DFT results

Crystal  Symmetry  System  Theory  Remark  Result  experiment
tetragonal MgZr4In5  P4/mmm, #123  -  LAK  -  density of states within about 0.2 eV of the Fermi energy 0.488 states/eV per atom  -
rhombohedral Fe2Rh2Pd3  R3m, #160  -  HSE06  -  density of states within about 0.2 eV of the Fermi energy 0.496 states/eV per atom; spin polarization ratio near the Fermi energy -40.53 %; largest single-site spin moment (m_max) 3.511 μB  -
NbMo6  R-3m  +2.4% biaxial strain in the (0001) plane, other dimensions held  PBEsol  -  density of states within about 0.2 eV of the Fermi energy 0.547 states/eV per atom; E(ε) − E(0) 30.37 meV per atom; mean in-plane stress (negative in compression) 12.79 GPa  -
Y2FePt3Si4  P-4m2  -  r2SCAN  -  density of states within about 0.2 eV of the Fermi energy 0.349 states/eV per atom; GH 73.09 GPa; E_VRH 191.6 GPa; elastic stiffness coefficient c11 260.6 GPa; elastic stiffness coefficient c12 104.9 GPa; elastic stiffness coefficient c13 134.5 GPa  -
hexagonal Mg6MnAs2  P-62m, #189  -  TM  -  density of states within about 0.2 eV of the Fermi energy 0.527 states/eV per atom; spin polarization ratio near the Fermi energy -56.60 %; largest single-site spin moment (m_max) 3.610 μB  -
Hf2Fe2Zn  Immm  -  PBEsol  -  density of states within about 0.2 eV of the Fermi energy 0.776 states/eV per atom  -
Cu4CoAl5  P4/mmm  -  PBEsol  -  density of states within about 0.2 eV of the Fermi energy 0.331 states/eV per atom; spin polarization ratio near the Fermi energy -9.99 %; largest single-site spin moment (m_max) 0.409 μB  -
trigonal Pr2O2S  P-3m1, #164  +1% (11-20) biaxial strain  PBEsol  -  density of states within about 0.2 eV of the Fermi energy 2.399 states/eV per atom; spin polarization ratio near the Fermi energy 100 %; largest single-site spin moment (m_max) 1.854 μB; E(ε) − E(0) -0.511 meV per atom; mean in-plane stress (negative in compression) 1.577 GPa  -
monoclinic RuO2  C2/m, #12  -  TASK  -  density of states within about 0.2 eV of the Fermi energy 0.482 states/eV per atom  -
trigonal TiMnTe4  P-3m1, #164  +3% biaxial strain in (0001), no Poisson relaxation  vdW-DF-cx  -  density of states within about 0.2 eV of the Fermi energy 0.645 states/eV per atom; spin polarization ratio near the Fermi energy 9.92 %; largest single-site spin moment (m_max) 3.168 μB  -
hexagonal Mn2Al  P-62m, #189  -  r2SCAN  -  density of states within about 0.2 eV of the Fermi energy 0.730 states/eV per atom; spin polarization ratio near the Fermi energy -23.76 %; largest single-site spin moment (m_max) 2.867 μB  -
hexagonal Ta2MoS4Se2  P-6m2, #187  -3% (0001) biaxial strain  TM  -  density of states within about 0.2 eV of the Fermi energy 0.548 states/eV per atom  -
TaPtTe4  P2/m  -  rev-vdW-DF2  -  density of states within about 0.2 eV of the Fermi energy 0.638 states/eV per atom  -
orthorhombic Sn4C3O  Cmmm, #65  -  TPSS  -  density of states within about 0.2 eV of the Fermi energy 0.196 states/eV per atom  -
tetragonal Ta3Nb2Rh  P4/mmm, #123  +1.5% (001) biaxial strain  rSCAN  -  density of states within about 0.2 eV of the Fermi energy 0.787 states/eV per atom  -
Sn3Se4  C2/m  -3% biaxial strain in the (001) plane, other dimensions held  WC  -  density of states within about 0.2 eV of the Fermi energy 0.358 states/eV per atom  -
monoclinic Fe2CoNi3  P2/m, #10  -  LDA  -  density of states within about 0.2 eV of the Fermi energy 0.845 states/eV per atom; spin polarization ratio near the Fermi energy -45.29 %; largest single-site spin moment (m_max) 2.463 μB  -
Ag7Pt2  I4/mmm  -  PBEsol  doubtful  density of states within about 0.2 eV of the Fermi energy 0.367 states/eV per atom  -
FeCu  P4/mmm  -  LDA  -  density of states within about 0.2 eV of the Fermi energy 0.991 states/eV per atom; average vF 3.593 10⁵ m/s; spin polarization ratio near the Fermi energy -52.39 %; largest single-site spin moment (m_max) 2.222 μB; MAE (positive for easy axis) 0.185 meV per atom; volumetric magnetocrystalline anisotropy Kmc (positive for easy axis, negative for easy plane) 2.736 MJ/m³  Fe0.5Cu0.5 (alloy, Fm-3m): ordered moment = 2.35 μB (for Fe, low-temperature saturation magnetization)
tetragonal ScIrCo2  P4/mmm, #123  cell parameters taken from ScIrRh2  PBEsol  -  density of states within about 0.2 eV of the Fermi energy 1.455 states/eV per atom; average vF 2.382 10⁵ m/s; spin polarization ratio near the Fermi energy -60.76 %; largest single-site spin moment (m_max) 1.466 μB  -
orthorhombic Cd3SnSe3Te  Amm2, #38  cell parameters taken from Pb3SnSe3Te  WC  -  density of states within about 0.2 eV of the Fermi energy 0.123 states/eV per atom  -
tetragonal Pt5SnSb  P4/mmm, #123  at 12 gigapascals  LDA  -  density of states within about 0.2 eV of the Fermi energy 0.413 states/eV per atom  -
monoclinic Sc5Si4  C2/m, #12  -  r2SCAN  -  density of states within about 0.2 eV of the Fermi energy 0.634 states/eV per atom; GH 66.58 GPa; E_VRH 162.6 GPa; Poisson's ratio (Hill) 0.221; polycrystalline longitudinal sound velocity 7.492 km/s; polycrystalline shear wave velocity 4.482 km/s  -
tetragonal Ti4RuAu  P4/mmm, #123  -  WC  -  density of states within about 0.2 eV of the Fermi energy 0.632 states/eV per atom  -